First-principles data

[HSE06] Zn2CaSrAs3 (C2/m): calculated E_g^dir = 0.87 eV, calculated band gap with SOC = 0.82 eV
[r2SCAN] Ca3WO6 (P21/c): density = 5.18 g cm⁻³, energy relative to competing phases = 9 meV atom⁻¹, cohesive energy of the solid = 6.18 eV atom⁻¹
[r2SCAN+U] FeO (I4/mmm): magnetic moment = 0.00 μ_B/atom
[spin-polarised G0W0@r2SCAN] Na2PdF5 (C2/m), start: r²SCAN: G0W0 quasiparticle energy of the lowest unoccupied d level measured from E_C (r2SCAN start) = 0.00 eV
[HSE06] In2VTe4 (P-3m1): calculated E_g^dir = 1.13 eV
[r2SCAN] AlZnSbTe (R3m): density = 4.88 g cm⁻³, energy relative to competing phases = 9 meV atom⁻¹, cohesive energy of the solid = 2.88 eV atom⁻¹
[r2SCAN+rVV10] Sn2P2Se6 (P21/c): bulk modulus B = 25 GPa
[r2SCAN] ZnHf3N (Cmcm), (011) surface plane: specific surface energy = 2.09 J m-2
[PBEsol] Sc2GeTe4 (C2/m): rigidity modulus = 23 GPa, Young's modulus = 57 GPa
[HSE06] Hg2GeTe4 (I-4): calculated electronic band gap = 0.80 eV [expt.: band gap 0.4 eV (polycrystal, Goldsmid-Sharp estimate from the measured Seebeck maximum)]
[r2SCANh] GaIn24Sc7S48 (R3): magnetic moment = 0.00 μ_B/atom
[r2SCAN] RhCa16Si7O32 (P1): volume = 13.9 Å³ per atom
[r2SCAN] Ti3Pd7 (C2/m): density = 9.89 g cm⁻³, energy relative to competing phases = 27 meV atom⁻¹, cohesive energy of the solid = 4.90 eV atom⁻¹, density of states at the Fermi energy = 0.56 per eV per atom
[r2SCAN] Al2BeSiP4 (I-42m): volume = 18.6 Å³ per atom
[r2SCAN] LaPd2GaSi (P4/nmm), (111) surface: specific surface energy = 1.24 J m-2
[r2SCAN] LiCa3RuO6 (R-3c): maximum on-site magnetic moment = 1.54 μB, magnetisation μ_0M = 0.00 T, energetic preference for ferromagnetism over the lowest-lying alternative ordering = -38 meV per magnetic atom
[r2SCAN] InZn2Zr2 (Cmmm): bulk modulus B = 110 GPa
[r2SCANh] In8Ga16Al7SbO48 (C2): ΔH_f = -2.23 eV atom⁻¹
[r2SCAN] Pd3Pb2As (Cmc21), (021) surface: specific surface energy = 0.76 J m-2
[G0W0@r2SCAN] MgCd3Te4 (P-43m), start: r²SCAN, carriers: electrons: G₀W₀ conduction-band effective mass in the light-mass direction = 0.14 m₀, electron effective mass m* from one-shot GW along the axis of largest mass = 0.14 m₀, electron DOS effective mass (G0W0) = 0.13 m₀, assured m*_DOS,e (G₀W₀) = 0.13 m₀, G0W0 Fermi surface complexity factor for electrons = 0.9, assured electron Fermi-surface complexity factor N_v*K* at the G₀W₀ level = 0.9
[r2SCAN] RbSnTe2 (I4/mcm): magnetic moment = 0.00 μ_B/atom
[r2SCAN+U] FeMnSiO4 (Pnma): rigidity modulus = 51 GPa, Young's modulus = 135 GPa
[the study of a defect in DD-RSH-CAM (with r2SCAN's lattice and size correction)] Be2Ge2AsP3 (C2), interstitial Mg: DD-RSH-CAM depth of the defect's deepest level from the nearer band edge = 0.59 eV
[HSE06] cubic double perovskite NbAlSr2O6: calculated electronic band gap = 4.51 eV